Simulation summary

GFN1-xTB (tight binding) run on BP [R3̄m] finished: bulk modulus K = 163 GPa; vs measured: BP (cubic zinc-blende, F-43m): bulk modulus = 179 GPa (single crystal, 300 K, single-crystal synchrotron XRD in diamond anvil cell)
MACE-MPA-0 (machine-learned potential) run on Mn₉PtFe₂ [P4/mmm] finished: bulk modulus K = 126 GPa
PET-OMat-S (machine-learned potential) run on CoPtNiAl [Pmmm] finished: bulk modulus K = 180 GPa
GFN1-xTB (tight binding) run on ordered Ge₀.₂Si₀.₈C [I4̄m2], lattice fixed to that of PbSi₄C₅ finished: bulk modulus K = 147 GPa
DFT (PBE) run on GeSnO₃ [Pm3̄m] finished: bulk modulus K = 139 GPa
EAM (force field) run on ω-Zr [P6/mmm] finished: bulk modulus K = 99 GPa; vs measured: bulk modulus = 90 GPa (synchrotron X-ray diffraction)
DFT (PBEsol) run on GaCr₃O [Pm3̄m], lattice fixed to that of Cr₃GaN finished: bulk modulus K = 251 GPa
DFT-LDA run on Bi₂Mg₂Sr [P3̄m1], lattice fixed to that of CaMg₂Bi₂ finished: bulk modulus K = 52 GPa
MACE-MPA-0 (machine-learned potential) run on Cs3BrI2 [P4/mmm] finished: bulk modulus K = 10 GPa
DFT-LDA run on Pt [Fm3̄m] finished: bulk modulus K = 303 GPa; vs measured: bulk modulus = 282.7 GPa (fcc, 300 K)
DFT (PBE) run on AlIn₂SbAs₂ [I4̄m2] finished: bulk modulus K = 49 GPa
SevenNet-l3i5 (machine-learned potential) run on Rh₂Ru₃ [C2/m] finished: bulk modulus K = 277 GPa